DFT results

[Stillinger-Weber (force field)] Cd4Zn2SeTe5 (Pmm2), (010) plane strained biaxially by +1.6%: volume = 31.6 Å³/atom
[LDA] NbVC2 (P-6m2) (remark: doubtful): volume = 10.0 Å³/atom
[PBE] HfSi2O6 (C2), (001) plane strained biaxially by +0.8%: volume = 16.4 Å³/atom
[PBEsol+D3(BJ)] trigonal Se, uniaxial [11-20] strain of -1.5% (remark: doubtful: it relaxed to a cell whose proportions differ from the given one's by over 8%): volume = 22.0 Å³/atom; vs expt.: unstrained Se (P3121): volume 26.10 Å³/atom (diffraction)
[PBE] β-Zn2P2O7 (C2/m), 3 GPa: volume = 10.9 Å³/atom; vs expt.: Zn2P2O7 (C2/c) at ambient pressure: volume 11.02 Å³/atom (350 K, diffraction)
[PET-OMat-S (machine-learned potential)] In3Ag3Mg2 (P-6m2), (0001) plane strained biaxially by -1.2%: volume = 20.8 Å³/atom
[PBEsol] NbBiBa2O6 (P4/mmm): volume = 15.6 Å³/atom
[r²SCAN] LuSc2N3 (Immm): volume = 12.1 Å³/atom
[PBEsol] WCrN2 (Pmm2): volume = 9.1 Å³/atom
[PBE+U] CdFeF4 (I4/mcm): volume = 13.1 Å³/atom
[WC] In3Pt2Li (R3m): volume = 21.1 Å³/atom
[PBEsol] Cu3ScSe3 (R-3): volume = 17.9 Å³/atom
[LDA] L12 PdCu3 (Pm-3m), +1% biaxial strain in the (001) plane: volume = 11.9 Å³/atom; vs expt.: unstrained PdCu3 (Pm-3m): volume 12.56 Å³/atom (diffraction)
[PET-OMAD-S (machine-learned potential)] Cd6SeSTe4 (P3), uniaxial [1-100] strain of -1.2%: volume = 31.3 Å³/atom
[PET-OMat-S (machine-learned potential)] Te2P2O9 (Cc), uniaxial [100] strain of +1%: volume = 14.0 Å³/atom; vs expt.: unstrained Te2P2O9 (Cc): volume 13.21 Å³/atom (298 K, diffraction)
[SevenNet-0+D3(BJ) (machine-learned potential)] ice VIII (H2O) (I41/amd): volume = 6.2 Å³/atom; vs expt.: volume 6.20 Å³/atom (diffraction)
[PBE+D3(BJ)] BiSbTe3 (R3m), uniaxial [11-20] strain of +1.5%: volume = 32.7 Å³/atom
[LDA] Ta2Nb2AsBi3 (C2): volume = 20.7 Å³/atom
[PBE] Cd5HgS3Te3 (P3m1): volume = 31.2 Å³/atom
[PBE] Ti2MnCo (P4/mmm): volume = 13.1 Å³/atom
[MACE-MPA-0 (machine-learned potential)] BaFe2SnO6 (R3): volume = 13.0 Å³/atom
[PET-OMat-S (machine-learned potential)] Ta3CN2 (Amm2), uniaxial [100] strain of +1.6%: volume = 11.8 Å³/atom
[r²SCAN] spinel CdGa2O4 (Fd-3m), +1% biaxial strain in the (001) plane: volume = 11.5 Å³/atom
[PET-MAD-S 1.6 (machine-learned potential)] NaBr (Pm-3m): volume = 25.0 Å³/atom; vs expt.: NaBr (Fm-3m): volume 26.64 Å³/atom (diffraction)